Computed values

CuAl0.25Ga0.75Te2 [I-42d], random alloy; HSE06 hybrid DFT; computed E_g (with SOC) 1.35 eV; computed band-gap bowing 0.46 eV [experimental value: CuAl0.25Ga0.75Te2 (alloy, I-42d): band gap = 1.34 eV (nanostructure)]
AlZnON [No. 26], C(N); r2SCAN with HSE06 band edges; no. of unpaired electrons for defect charge +1 2; no. of unpaired electrons for defect charge 0 1; no. of unpaired electrons for defect charge -1 0.00
t-ZrO2, Sc(Zr); HSE06 hybrid DFT; E(+/-) - E_VBM 1.50 eV; E_CBM - E(+/-) 4.22 eV
Sn2Ru(110) surface [No. 140], top layer half a layer of Sn, then Sn; r2SCAN meta-GGA; Δz of surface Sn (positive away from the slab center) -0.14 Å
α-quartz SiO2 [P3221], As on Si's site next to a vacancy of Si; r2SCAN meta-GGA (remark: As_Si–v_Si(-3) may not be converged; As_Si–v_Si(-5) can rearrange into a lower defect; the host may rearrange around As_Si–v_Si(-5); As_Si–v_Si(-5) may not be converged); E(3-/5-) - E_VBM 6.02 eV
wurtzite GaN, nearest-neighbor In(Ga)–Zn(Ga) pair; r2SCAN meta-GGA; E(0/-) - E_VBM 0.22 eV
skutterudite IrP3 [No. 204], v(P); r2SCAN with HSE06 band edges; E(0/-) - E_VBM 0.02 eV; E_CBM - E(0/-) 0.70 eV; E(-/2-) - E_VBM 0.52 eV; E_CBM - E(-/2-) 0.20 eV
Sn2Ca5As6(110) surface [No. 55], top layer Ca, then As, Ca and SnAs2; r2SCAN+rVV10; computed surface band gap 0.30 eV